crystal, space group, case, observed, theory, result
ScTaN2, P63/mmc, -, -, r2SCAN, formation energy -1.59 eV per atom
Li2RhF7, No. 66, -, -, PBE, density 2.93 g/cm³; energy above competing phases 20 meV/atom; cohesive energy 3.75 eV/atom; states at Fermi level 0.93 per eV per atom
Sr2FeO3F, P4/nmm, -, -, r2SCAN, net magnetic moment 0.00 μB per atom
Cs4TlBr5, No. 166, -, -, r²SCAN+rVV10, density 5.09 g/cm³; energy above competing phases 13 meV/atom; cohesive energy 3.11 eV/atom
Mn3CrSe4, No. 31, -, -, r2SCAN, volume 24.8 Å³ per atom
Sr2NiO3Cl, No. 129, -, -, r²SCAN+rVV10, volume 15.0 Å³ per atom
Ca2CrOsO6, No. 11, -, -, r²SCAN linear response, magnon bandwidth by linear response 106 meV; Curie-Weiss temperature by linear response -515 K; magnon speed by linear response 36.1 km/s
LiGaO2, P41212, -, "LiGaO2 (orthorhombic, class 2mm, Pna21): density = 4.19 g/cm³", PBEsol, density 4.03 g/cm³
Hg6B8O15, P2/c, compare: mixture, -, LDA against the same mixture, energy in LDA above the mixture of its competing phases 63 meV per atom
K2MgSn, No. 194, -, -, r²SCAN+rVV10, shear modulus 13 GPa; Young's modulus 31 GPa
TbMg2, No. 191, -, -, PBE, bulk modulus 39 GPa
TlAgW2O8, No. 3, -, -, r2SCAN, volume 12.9 Å³ per atom
CsAuI2, No. 140, -, -, PBE, calculated least direct gap 3.03 eV
LiPbBiCl6, No. 174, -, -, r²SCAN+rVV10, volume 22.5 Å³ per atom
PoSe2, P-3m1, -, -, vdW-DF-cx, net magnetic moment 0.00 μB per atom
IrTeI, P63mc, -, -, r²SCAN+rVV10, formation energy -0.20 eV per atom
beryllium silicon nitride, No. 6, -, BeSiN2 (Pna21): volume = 8.36 Å³/atom (diffraction), r²SCANh, volume 8.2 Å³ per atom
Rb2As3, Fmmm, -, -, r2SCAN, density 3.67 g/cm³; energy above competing phases -28 meV/atom; cohesive energy 2.57 eV/atom
KMn4NCl6, Pma2, -, -, r²SCAN+U, density 2.74 g/cm³; energy above competing phases 34 meV/atom
Ba2Ge, No. 62, -, -, PBE, density 4.88 g/cm³; energy above competing phases -44 meV/atom; cohesive energy 3.01 eV/atom; states at Fermi level 0.02 per eV per atom
CaMnN2, I-42d, -, -, PBEsol, density 4.21 g/cm³; states at Fermi level 0.46 per eV per atom
ordered Cs1.25Rb0.75CaCl4, No. 26, NM calculation, -, r²SCAN+rVV10, density 2.85 g/cm³; cohesive energy 3.84 eV/atom
ZnMn2Cl6, No. 136, -, -, r²SCAN+U, density 3.21 g/cm³; energy above competing phases 43 meV/atom
HgAuSBr, No. 57, -, -, r²SCAN+rVV10, formation energy -0.25 eV per atom
La3V2N6, I4/mmm, no spin, -, r2SCAN, bulk modulus 163 GPa
Mg3NiFe2O8, R-3m, -, -, r²SCAN+U, formation energy -2.06 eV per atom
BaLu2ThO6, No. 26, -, -, HSE06, calculated band gap 5.94 eV
Zr5Sb3As, P63/mcm, -, -, r2SCAN, formation energy -0.94 eV per atom
lithium aluminum telluride, No. 122, -, -, HSEsol, calculated least direct gap 2.96 eV; density 4.11 g/cm³
lithium chromium oxide, No. 227, -, -, r²SCAN+U, density 4.34 g/cm³; energy above competing phases -138 meV/atom
Si(NH3)H2I2, Pmn21, -, -, r²SCAN+D4, calculated least direct gap 3.79 eV
CaEu3Si2O8, No. 164, -, -, r2SCAN, largest atomic moment 6.86 μB; magnetisation 1.27 T; lead of parallel spins over the best other order 3 meV per magnetic atom